First-principles data

Within HSE06 hybrid DFT, Ba24IrO(BO2)(BO3)7P7 (space group Cm) is found to have a theoretical band gap E_g of 1.19 eV. Within HSE06 hybrid DFT, Na2CdSnS4 (space group I-4) is found to have a theoretical band gap E_g of 2.99 eV. CeThO4 (space group P-3m1) was studied in HSE06 hybrid DFT, where its theoretical band gap E_g equals 2.69 eV. Within HSE06 hybrid DFT, LaMoO4Cl (space group Pc) is found to have a theoretical band gap E_g of 4.14 eV. Within HSE06 hybrid DFT, La6Ti4TcSb6SiO36 (space group P3) is found to have a theoretical band gap E_g of 3.39 eV. Within HSE06 hybrid DFT, MgNb2O4 (space group Pbcn) is found to have a theoretical band gap E_g of 2.22 eV. K3ScBr6 (space group P2_1/c) was studied in HSE06 hybrid DFT, where its theoretical band gap E_g equals 4.82 eV. Within HSE06 hybrid DFT, Sr3GaSb3 (space group P2_1/c) is found to have a theoretical band gap E_g of 0.79 eV. When GaAl2N3 (alloy, P63mc) is measured, the band gap is 4.87 eV (film, optical transmittance and reflectance). Within DD-RSH-CAM with spin-orbit coupling, GaAl2N3 (space group Cmc2_1) is found to have a theoretical band gap E_g of 5.50 eV. Experimentally, TeO3 (R-3c) has an optical gap of 3.1 eV (at an unstated temperature, by diffuse reflectance). tellurium trioxide (space group Fd-3m) was studied in HSE06 hybrid DFT, where its theoretical band gap E_g equals 2.18 eV. Within r2SCAN+rVV10, Zn2AsI (space group Pna2_1) is found to have a theoretical band gap E_g of 1.85 eV. Within HSE06 hybrid DFT, Nb12WO33 (space group C2) is found to have a theoretical band gap E_g of 3.44 eV. Within HSE06+D3, WMoSe3S (space group P-3m1) is found to have a theoretical band gap E_g of 0.99 eV. AgTa3V2O13 (space group Cm) was studied in HSE06 hybrid DFT, where its theoretical band gap E_g equals 3.62 eV. potassium tungstate (space group C2/m) (start: r²SCAN) was studied in GW (G₀W₀@r2SCAN), where its theoretical band gap E_g equals 7.33 eV. Na3Ba4O2 (space group P42/mnm) was studied in r2SCAN meta-GGA, where its theoretical band gap E_g equals 0.00 eV.